According to r²SCAN, BaAu2GaAl in I-4m2, No. 119 has a length of lattice vector a of 4.490 Å, a cell parameter along the c axis of 11.54 Å, a mass per unit volume of 8.966 g cm⁻³, an average nearest-neighbor distance ⟨dNN⟩ of 2.794 Å and a shortest interatomic distance d_min of 2.608 Å.

According to r2SCAN+rVV10, Mn4AuC2As in P-6m2, No. 187 has a N(E) within ~0.4 eV of EF of 0.429 states/eV per atom, a spin polarization near EF of -14.66 % and a largest local spin magnetic moment μ_spin of 2.735 μ_B.

At the PBEsol level, ordered Mg0.25Zn0.75Te(11-20) in P3m1, No. 156 (film 4.3 angstroms in thickness) shows a specific surface energy of 0.27 J/m2.

At the PBEsol level, Nb4Co3RuAl2 in C2, No. 5 shows a ΔEf of -0.24 eV per atom.

At the r2SCAN+SOC level, a neutral gold-site vacancy (V_Au) (next to 2 Ag, 8 Au and 2 Zr) in ZrAu6Ag in C2/m, No. 12 (32-atom host supercell, chemical potentials taken from the elemental phases) (remark: doubtful: it includes the strain energy of another functional's geometry) shows a formation enthalpy of 1.07 eV.

According to PBEsol, La6Te3SeS2(010) in C2/m, No. 12 (film 19.3 angstroms in thickness) has a specific surface energy of 1.00 J/m2.

At the HSE06 level, a neutral barium-site vacancy (V_Ba) (7-fold site) in Ba4BiI5 in Immm, No. 71 (supercell of 30 atoms) shows a calculated widest band gap in the vicinity of the Fermi level of 0.963 eV, a calculated energy gap between occupied and unoccupied states of 0.000 eV, a net spin magnetisation per cell of 2 μ_B and a largest local spin magnetic moment μ_spin of 0.586 μ_B.

According to PBEsol, Ba3Ag4Sn2 in C2/m, No. 12 has a cell volume per atom of 30.6 Å^3/atom.

According to LDA, InBiTe2(11-20) in R3m, No. 160 (film 11.0 angstroms in thickness) has a calculated band gap of 0.63 eV.

Measurements on Sr2FeTaO6 (P21/c) find a volume of 12.57 Å³/atom (diffraction). At the HSE06 level, Sr2FeTaO6 in P21/c, No. 14 (remark: not the ground state) shows a cell volume per atom of 12.5 Å^3/atom.

According to EAM (force field), PtAuAg2(11-20) in P-6m2, No. 187 (film 8.4 angstroms in thickness) has a specific surface energy of 1.41 J/m2.

At the MACE-MPA-0 (machine-learned potential) level, Zr2S3(11-20) in R-3, No. 148 (film 9.2 angstroms in thickness) shows a specific surface energy of 0.67 J/m2.

At the r²SCAN level, Pt3Ni5(11-20) in R3m, No. 160 (film 5.3 angstroms in thickness) (remark: doubtful: it includes the strain energy of another functional's geometry) shows a specific surface energy of 2.14 J/m2.

At the MACE-MPA-0 (machine-learned potential) level, ordered Sn0.25Si0.75Se2 in C2, No. 5 shows a ΔEf of -0.40 eV per atom.

At the r²SCAN level, a germanium substitutional on arsenic (Ge_As) (6-fold site) in SrAs3 in C2/m, No. 12 (dopant: Ge, 8.33%) shows a N(E) within ~0.4 eV of EF of 0.146 states/eV per atom.

According to PBEsol, NbPd9Ag2 in P4/mmm, No. 123 has a N(E) within ~0.4 eV of EF of 0.836 states/eV per atom.

At the SCAN+rVV10 level, a zinc substitutional on arsenic (Zn_As) in Cu3AsS4 in P-43m, No. 215 (1 out of 8) (remark: doubtful: it includes the strain energy of another functional's geometry) shows a substitution energy of -1.09 eV.

According to MACE-MPA-0 (machine-learned potential), ScCu5Ga6Si in P1, No. 1 (dopants far apart) has a pair interaction energy E_int (negative values indicate attraction) of -0.115 eV.

According to rev-vdW-DF2, a lead substitutional on indium (Pb_In) (site 4 of 5) in In5GaTe4Se2 in P3m1, No. 156 (1 out of 15) (remark: doubtful: it includes the strain energy of another functional's geometry) has a substitution energy of 0.04 eV.

According to r²SCAN, Ga3Al5As3Sb5 in Cm, No. 8 has a calculated energy gap between occupied and unoccupied states of 0.061 eV.

At the vdW-DF-cx level, the (101) surface of CaAg4Zn2 in I4/mmm (12.5 Å film) shows an electron work function of 3.94 eV.

At the LDA level, a neutral Mg-on-Cr antisite in Mg2Cr3GaS8 in R-3m (28-atom cell) (remark: not the ground state) shows a net spin magnetisation per cell of 14 μ_B and a largest local spin magnetic moment μ_spin of 2.805 μ_B.

According to HSE06, Al substituting for Sn in IrSn in P-3m1 (1 in 18) has a substitution energy of -0.28 eV.

At the HSE03 level, the (11-20) surface of PdNiIn2Bi in P3m1 (8.9 Å film) (remark: doubtful: it includes the strain energy of another functional's geometry) shows a specific surface energy of 0.67 J/m2.